DFT results

According to CHGNet 0.3.0 (machine-learned potential), intermetallic MnFePtCo (space group P4mm) (-3% axial strain in the [001] direction) has a strain energy per atom of 1.739 meV per atom and a σ (uniaxial, tension positive) of -1.188 GPa.
According to r2SCAN, ilmenite TiFeO₃ has a density of states within about 0.2 eV of the Fermi energy of 0.192 states/eV per atom, a spin polarization near the Fermi level of -100 % and a largest on-site spin moment of 3.712 μ_B. Experimentally, TiFeO3 (R-3) has an ordered moment of 4 μB (for Fe, approximate, neutron diffraction).
At the PBEsol level, MgGa₂Se₄ (magnesium gallium selenide) (space group I4̄2m) (constrained to the MnGa₂Se₄ lattice) shows a calculated bandgap of 1.05 eV. Experiment gives unstrained MgGa2Se4 (defect chalcopyrite-like, tetragonal, I-4) a band gap of 2.96 eV (powder, 300 K, UV-Vis-NIR diffuse reflectance).
At the r2SCAN level, TaV4WC6 (space group P-6) shows a density of states within about 0.4 eV of the Fermi energy of 0.829 states/eV per atom.
At the MACE-MPA-0 (machine-learned potential) level, Sc3BSn (space group Pm-3m) shows a ΔHf of -0.59 eV per atom.
According to PBE, Ta2NbCrV2C4 (space group Pm) has a ΔHf of -0.45 eV per atom.
At the MACE-MPA-0 (machine-learned potential) level, InCu₇O₄ (indium copper oxide) (space group C2/m) shows a B0 of 66 GPa.
At the PBEsol level, AuCu3-type YSn₃ (-3.6% axial strain in the [111] direction) (remark: without LO-TO splitting) shows an ω_max(Γ) of 168 cm^-1.
According to PBE, Na₃PSe₄ (space group I4̄3m) (constrained to the Na₃SbSe₄ lattice) (remark: without LO-TO splitting) has an ω_max(Γ) of 391 cm^-1.
At the r2SCAN level, InGa3Al2N6 (space group P-4m2) shows an electron band mass of 0.21 m0.
At the LAK level, HfZrSnTe₆ (hafnium zirconium tin telluride) (space group P3m1) shows a density of states within about 0.2 eV of the Fermi energy of 0.188 states/eV per atom.
According to PBE, MgAl (space group R-3m) (+1.5% uniaxial strain along [1-100]) has a calculated bandgap of 0.00 eV. In the lab, unstrained MgAl (phase not stated) shows a band gap of 0 eV (metallic, no gap).
At the SCAN level, MnFeCo3Ni3 (space group P-4m2) shows a total magnetic moment per atom of 1.65 μ_B/atom.
At the PBEsol level, intermetallic In₃Sn₂ (space group Fmmm) shows a lattice parameter a of 4.380 Å, a unit cell dimension b of 4.780 Å, a lattice constant c of 24.80 Å, a ρ_calc of 7.443 g/cm³, an average nearest-neighbor distance of 3.242 Å and a shortest Sn–neighbor distance in the first coordination shell of 3.242 Å.
According to GFN1-xTB (tight binding), NbPt3S6Se2 (space group P2/m) has a V/N of 17.1 Å^3/atom.
According to LDA, intermetallic MnCoAgSn (space group F4̄3m) (-0.8% axial strain in the [111] direction) has a total magnetic moment per atom of 0.97 μ_B/atom.
According to PBEsol, WMoN₂ (tungsten molybdenum nitride) (space group P6₃/mmc) has a ΔHf of -0.49 eV per atom.
According to PET-OMAD-S (machine-learned potential), tetragonal SrWO₄ (under 2 GPa) has a V/N of 14.0 Å^3/atom.
At the LDA level, IrHf₂NbO₈ (iridium hafnium niobium oxide) (space group Cmm2) (+1.2% axial strain in the [100] direction) shows a calculated lowest direct band-gap energy E_dir of 0.575 eV.
At the PBEsol0 level, Ba₃In₂O₆ (barium indium oxide) (space group I4/mmm) (-0.8% biaxial strain parallel to (100)) shows a calculated bandgap of 2.95 eV. In experiments on unstrained Ba3In2O6 (tetragonal, I4/mmm), the band gap is 2.8 eV (powder).
According to PET-OMat-S (machine-learned potential), intermetallic PdCo₃ (space group Pmmm) has a V/N of 12.1 Å^3/atom.
According to r2SCAN, SnGeSb₂Te₅ (space group Cm) (uniaxial [001] strain of +2%, laterally clamped) has a strain energy per atom of 1.336 meV per atom and a σ (uniaxial, tension positive) of 0.660 GPa.
At the r2SCAN level, B1 CsI (+1.5% biaxial strain parallel to (001)) shows a harmonic average of the effective mass of holes over crystal directions of 1.400 m0, a strain energy per atom of 1.817 meV per atom and a mean in-plane stress σ∥ (positive = tensile) of 0.346 GPa.
According to PBE, a free-standing 2D crystal of WMoSe₄ (tungsten molybdenum selenide) (uniaxial strain of +0.75% parallel to the shortest primitive vector) (remark: doubtful: the k-points may have missed a band edge, or a crossing of bands) has a calculated lowest direct band-gap energy E_dir of 1.443 eV.
At the r2SCAN level, WSiC₂ (space group P3m1) (+1% axial strain in the [112̄0] direction) shows a density of states within about 0.2 eV of the Fermi energy of 0.346 states/eV per atom.
At the r2SCAN level, InAlAsSb (space group Pm) (+0.75% axial strain in the [100] direction) shows a V/N of 28.9 Å^3/atom.
At the WC level, W6HgSiSe6 (space group P-6) shows a V/N of 19.0 Å^3/atom.
At the CHGNet 0.3.0 (machine-learned potential) level, GaSn3 (space group Fm-3m) (at 1.5 GPa) shows a V/N of 24.8 Å^3/atom.
At the SevenNet-0 (machine-learned potential) level, SnSi2Ge3 (space group Imm2) shows a V/N of 24.1 Å^3/atom.
According to PBE, MgCo2O3 (space group Imm2) (remark: not the ground state) has a total magnetic moment per atom of 1.00 μ_B/atom.
At the LDA level, W₃ReSe₈ (tungsten rhenium selenide) (space group P6̄m2) (under 1.5 GPa) (remark: doubtful: the average over energy may be far from the value at the Fermi level itself, and can even change the other way) shows a density of states within about 0.4 eV of the Fermi energy of 0.241 states/eV per atom.
At the PBEsol level, VNbCN (space group P4/mmm) (-2.4% biaxial strain in the (001) plane) shows a density of states within about 0.2 eV of the Fermi energy of 0.482 states/eV per atom, a Fermi-surface average of vF of 5.728 10⁵ m/s, a strain energy per atom of 31.83 meV per atom and a mean in-plane stress σ∥ (positive = tensile) of -23.19 GPa.